DFT results

| Compound | Symmetry | System | Functional | Remark | Calculated maximum bandgap in the neighbourhood of the Fermi energy [eV] | Calculated occupied-unoccupied gap [eV] | experimental value |
|---|---|---|---|---|---|---|---|
| andalusite (Al2SiO5) | - | substitutional tin impurity at the aluminum site (6-fold site), sublattice concentration 1/8 | r²SCAN | - | 3.561 | 0.000 | undoped Al2SiO5 (andalusite, Pnnm): band gap = 9.2 eV (300 K, normal-incidence specular reflectance) |
| SiGe | P1 | - | r²SCAN | - | 0.735 | 0.735 | Si0.5Ge0.5 (alloy, amorphous): optical gap = 1.43 eV (film, hydrogenated a-Si,Ge:H, about 50 at.% Ge, magnetron sputtered, Tauc plot) |
| hexagonal WMoS2Se2 | P-6m2 | neutral oxygen interstitial defect, calculated in a cell of 24 atoms | PBE+D3(BJ) | - | 0.714 | 0.714 | WMoS2Se2 (alloy, P63/mmc): optical gap = 1.74 eV (nanostructure, UV-Vis absorbance) |
| monoclinic BaSi6N8O | Cm | substitutional vanadium impurity at the silicon site (next to 3 N and 1 O), sublattice concentration 1/12 | PBEsol | doubtful: it relaxed to a cell whose proportions differ from the given one's by over 8% | 1.676 | 0.436 | - |